Within r²SCAN, the tetragonal Pt2RhZn (100) surface (#139) (7.7-Å-thick slab) is found to have a calculated band gap Eg of 0.0 eV.
Within HSEsol, Ag8Sb (I4/mmm) is found to have a calculated band gap Eg of 0.0 eV.
CdI2-type S2Si was studied in GW (G0W0@PBEsol), where its calculated band gap Eg equals 2.4 eV.
Within HSE06, the monoclinic FHfS2Tl (010) surface (#11) (3.6-Å-thick slab) is found to have a calculated band gap Eg of 3.0 eV.
Within AK13, orthorhombic AgGaSe2 is found to have a calculated band gap Eg of 1.5 eV. Measurements on AgGaSe2 (Pna21) find a band gap of 1.83 eV (nanostructure, UV-vis absorption edge extrapolation).
The (010) surface of ScInAl2N4 (C2/m) (4.6 Å film) was studied in TM, where its calculated band gap Eg equals 0.0 eV.
Within HSE06, the (010) surface of Ta10Nb3 (P-1) (16.2 Å film) is found to have a calculated band gap Eg of 0.0 eV.
the orthorhombic BNTi2 (100) surface (#63) (7.8-Å-thick slab) was studied in LDA, where its calculated band gap Eg equals 0.0 eV.
Within PBEsol+DMFT, monoclinic Br6GeMn2 (#12) is found to have a calculated band gap Eg of 3.3 eV.
PbCd2HgSe4 (I-42m) was studied in DD-r²SCANH, where its calculated band gap Eg equals 1.9 eV.
Within PBEsol, cubic Cd2Ge (#225) is found to have a calculated band gap Eg of 0.0 eV.
A 2D sheet of monoclinic O4Sn3 (#14) (2 ML) was studied in HSE06+D3, where its calculated band gap Eg equals 2.7 eV. Measurements on O4Sn3 (P21/c) find a band gap of 2.61 eV (nanostructure, diffuse reflectance).
Within HSE06, the tetragonal Cu2Si2Y (100) surface (#139) (7.9-Å-thick slab) is found to have a calculated band gap Eg of 0.0 eV.
NbSe2 (Cm) was studied in HSE06+D3(BJ), where its calculated band gap Eg equals 0.0 eV. As measured, NbSe2 (2H, P63/mmc) has a band gap of 0 eV (a metal, no gap).
Within vdW-DF-cx, trigonal CsF6LaSn (#150) is found to have a calculated band gap Eg of 4.4 eV.
the hexagonal B6Nb2Sc (10-10) surface (#191) (13.9-Å-thick slab) was studied in HSE06, where its calculated band gap Eg equals 0.0 eV.
the tetragonal NaRbSe (100) surface (#129) (4.8-Å-thick slab) was studied in HSEsol, where its calculated band gap Eg equals 2.2 eV.
monoclinic CaIn2Ni2 (#12) was studied in MS-PBEl, where its calculated band gap Eg equals 0.0 eV.
Within vdW-DF3-opt2, the tetragonal CaScSe2 (100) surface (#129) (6.0-Å-thick slab) is found to have a calculated band gap Eg of 0.0 eV.
Within TASK, the cubic RuTa3 (110) surface (#225) (4.5-Å-thick slab) is found to have a calculated band gap Eg of 0.0 eV.
rocksaline MgMoN2 was studied in GW (G0W0@r²SCAN), where its calculated band gap Eg equals 1.3 eV.
the orthorhombic I5LiNa4 (010) surface (#71) (12.7-Å-thick slab) was studied in HSE06, where its calculated band gap Eg equals 4.7 eV.
the trigonal AlInPt4Y2 (10-10) surface (#164) (11.5-Å-thick slab) was studied in HSE06, where its calculated band gap Eg equals 0.0 eV.
the orthorhombic CoSnTi (100) surface (#62) (12.4-Å-thick slab) was studied in HISS, where its calculated band gap Eg equals 0.0 eV.